DFT-HSE06 predicts that CaBi2GaO6 [R3] has a calculated band-gap energy of 1.0 eV.

DFT-HSE06 gives Fr2NaYbCl6 [Fm-3m, #225] a calculated band-gap energy of 3.7 eV.

DFT-r2SCAN predicts that Ce2SnO2 [I4/mmm, #139] has a calculated band-gap energy of 0.0 eV.

DFT-r2SCAN predicts that EuGaTeO6 [P312, #149] has a calculated band-gap energy of 0.5 eV.

DFT-HSE06 gives Cs2K4Fe2O5 [C2/m] a calculated band-gap energy of 2.9 eV.

DFT-HSE06 gives Cd2P3I [C2/c, #15] a calculated band-gap energy of 1.8 eV. As measured, it has a band gap of 1.74 eV (powder).

DFT-HSE06 gives PbSnIBr3 [Cmcm, #63] a calculated band-gap energy of 2.3 eV.

DFT-HSE06 gives C12H20ClN5 [P-1, #2] a calculated band-gap energy of 4.9 eV.

DFT-r2SCAN gives BaFe3As3 [P2_1/m, #11] a calculated band-gap energy of 0.0 eV.

DFT-HSE06 predicts that K3PrTb2Te6 [C2/m, #12] (remark: 4f levels left out) has a calculated band-gap energy of 1.9 eV.

DFT-HSE06 predicts that La5AgTe8 [I-4] has a calculated band-gap energy of 1.6 eV.

DFT-r2SCAN predicts that Y2Ir2Zn [Immm, #71] has a calculated band-gap energy of 0.0 eV.

DFT-HSE06 predicts that C12H19BO3 [P-1, #2] has a calculated band-gap energy of 4.8 eV.

DFT-r2SCAN gives CsNp3O9 [P6/mmm] a calculated band-gap energy of 0.6 eV.

DFT-r2SCAN predicts that Zr3Pd2 [P4/mbm, #127] has a calculated band-gap energy of 0.0 eV.

DFT-HSE06 gives LaWBO6 [P2_1, #4] a calculated band-gap energy of 5.5 eV.